Calculated properties

## alpha-BeO
B3LYP results
remark: of the electrons alone, at long wavelengths
index of refraction: 1.70
linear birefringence: 0.0163
expt.: refractive index 1.718 (powder, fired at 1700 C), size of the birefringence 0.015 (bromellite, at 589 nm)

## double perovskite Ca$_{2}$AlTaO$_{6}$
HSE06+D3 results
remark: of the electrons alone, at long wavelengths
index of refraction: 1.95
linear birefringence: 0.0124

## LiMgVO$_{4}$ (lithium magnesium vanadium oxide) in Cmcm
PBE+U results
remark: of the electrons alone, at long wavelengths
index of refraction: 1.89
linear birefringence: 0.0225

## beta-GaS
HSEsol results
remark: of the electrons alone, at long wavelengths
index of refraction: 2.34
linear birefringence: 0.409
expt.: refractive index 2.715 (at 633 nm)

## rock-salt NaF in Fm$\bar{3}$m
r²SCAN results
remark: of the electrons alone, at long wavelengths
index of refraction: 1.34
expt.: refractive index 1.3319 (at 405 nm)

## rock-salt AgCl
GGA-PBE results
remark: of the electrons alone, at long wavelengths
index of refraction: 2.23
linear birefringence: 0.000
expt.: refractive index 2

## BaSm$_{2}$ZnO$_{5}$ (barium samarium zinc oxide) in Pnma
GGA-PBEsol results
remark: of the electrons alone, at long wavelengths
index of refraction: 2.18
linear birefringence: 0.0334

## rock-salt SrO in Fm-3m, on the r2SCAN structure
GGA-PBEsol results
remark: on the structure from r²SCAN, of the electrons alone, at long wavelengths
index of refraction: 1.96
linear birefringence: 0.000
expt.: refractive index 1.87 (rock-salt, at 589 nm)

## rhombohedral NdAlO$_{3}$
BLYP results
remark: of the electrons alone, at long wavelengths
index of refraction: 2.10
linear birefringence: 0.0304

## γ-CuI in F$\bar{4}$3m, on the r2SCAN+rVV10 structure
r2SCAN with spin-orbit coupling, by independent particles and with the shift to HSE06's gap, at 589 nm results
index of refraction: 2.43
linear birefringence: 0.000
expt.: refractive index 2.346 (marshite, at 589 nm, natural crystal)

## langasite-type Sr$_{3}$Ga$_{3}$TaSi$_{2}$O$_{14}$
GGA-PBE results
remark: of the electrons alone, at long wavelengths
index of refraction: 1.85
linear birefringence: 0.0684

## bunsenite (NiO)
PBEsol+U results
remark: of the electrons alone, at long wavelengths, on the crystal relaxed again in that
index of refraction: 2.31
expt.: refractive index 2.27 (bunsenite, rock-salt, at 671 nm)

## CsCl-type CsBr in Pm$\bar{3}$m
B3LYP results
remark: of the electrons alone, at long wavelengths
index of refraction: 1.64
linear birefringence: 0.000
expt.: refractive index 1.6984 (at 589.3 nm)

## tetragonal scheelite BiVO$_{4}$, on the r2SCAN structure
r2SCAN with independent particles and HSE06's gap, at 589 nm results
index of refraction: 2.61
linear birefringence: 0.210
expt.: BiVO4 (phase not stated): refractive index 2.45 (at 670 nm, mean index)

## rutile MgF2 in P42/mnm
HSEsol results
remark: of the electrons alone, at long wavelengths
index of refraction: 1.39
linear birefringence: 0.0121
expt.: refractive index 1.39 (at 633 nm), size of the birefringence 0.012 (single crystal, at 589.3 nm)

## NiWO4 in P2/c
B3LYP results
remark: of the electrons alone, at long wavelengths
index of refraction: 2.24
linear birefringence: 0.129

## CsCl-type CsI in Pm-3m
PBE+D3 results
remark: of the electrons alone, at long wavelengths
index of refraction: 1.83
linear birefringence: 0.000
expt.: refractive index 1.788 (at 589 nm, 298 K)

## Ba$_{2}$ZnSi$_{2}$O$_{7}$ in C2/c
BLYP results
remark: of the electrons alone, at long wavelengths
index of refraction: 1.75
linear birefringence: 0.0248

## Bi12GeO20 in I23, on the r2SCAN structure
r2SCAN with spin-orbit coupling, by independent particles and with the shift to HSE06's gap, at long wavelengths results
index of refraction: 2.37
linear birefringence: 0.000
expt.: refractive index 2.6 (single crystal, at 633 nm)

## m-LaNbO$_{4}$
HSE06 results
remark: of the electrons alone, at long wavelengths
index of refraction: 2.01
linear birefringence: 0.0453
expt.: refractive index 2.187 (fergusonite, single crystal, greatest principal value)

## α-CuN$_{3}$
HSEsol results
remark: of the electrons alone, at long wavelengths
index of refraction: 1.95
linear birefringence: 0.887

## rock-salt PbSe in Fm-3m
r2SCAN+D3 results
remark: of the electrons alone, at long wavelengths
index of refraction: 4.19
linear birefringence: 0.000
expt.: refractive index 4.85 (rock-salt, near infrared)

## Ba$_{2}$GdNbO$_{6}$ (barium gadolinium niobium oxide) in I4/m
PBE0 results
remark: of the electrons alone, at long wavelengths
index of refraction: 2.06
linear birefringence: 0.0167

## triclinic Ag$_{2}$Mo$_{2}$O$_{7}$
BLYP results
remark: it relaxed far from the starting structure; of the electrons alone, at long wavelengths
index of refraction: 2.24
linear birefringence: 0.214

## zinc-blende GaSb, on the r2SCAN+rVV10 structure
r2SCAN with spin-orbit coupling results
remark: by independent particles and with the shift to HSE06's gap, at long wavelengths
index of refraction: 3.73
linear birefringence: 0.000
expt.: refractive index 3.82 (at the band-gap energy)

## cubic NaClO$_{3}$, on the r2SCAN+D4 structure
r²SCAN results
remark: of the electrons alone, at long wavelengths
index of refraction: 1.53
linear birefringence: 0.000
expt.: refractive index 1.5151 (G0_3, at 589 nm)

## wurtzite ZnS in P6$_{3}$mc
BLYP results
remark: of the electrons alone, at long wavelengths
index of refraction: 2.43
linear birefringence: 0.0216
expt.: ZnS (wurtzite, P63mc): size of the birefringence 0.02; ZnS (β, F-43m): refractive index 2.36 (single crystal, at 600 nm)

## hexagonal LiIO$_{3}$, on the r2SCAN structure
r2SCAN with independent particles and G0W0's gap, at long wavelengths results
index of refraction: 1.85
linear birefringence: 0.186
expt.: refractive index 1.883 (hexagonal, at 633 nm), size of the birefringence 0.1406 (α, single crystal, at 1060 nm)

## Ca3ZrSi2O9 in P21/c
BLYP results
remark: of the electrons alone, at long wavelengths
index of refraction: 1.80
linear birefringence: 0.0340
expt.: refractive index 1.658 (baghdadite, single crystal, at 589 nm, middle principal value, natural, about 11% Ti on Zr site)

## chalcopyrite CdSnP$_{2}$, on the r2SCAN+rVV10 structure
HSE06 results
remark: on the structure from r²SCAN+rVV10, of the electrons alone, at long wavelengths
index of refraction: 3.12
linear birefringence: 0.0368
expt.: refractive index 3.1 (chalcopyrite, at 1600 nm)

## CaGa$_{2}$O$_{4}$ (calcium gallium oxide) in Pna2$_{1}$
HSE06 results
remark: of the electrons alone, at long wavelengths
index of refraction: 1.76
linear birefringence: 0.0398
expt.: CaGa2O4 (phase not stated): refractive index 1.751 (at 589 nm, least principal value)

## B1 MgS, on the r2SCAN structure
r2SCAN with independent particles and r2SCAN's gap, at long wavelengths results
index of refraction: 2.27
linear birefringence: 0.000
expt.: refractive index 2.271 (B1, at 589 nm)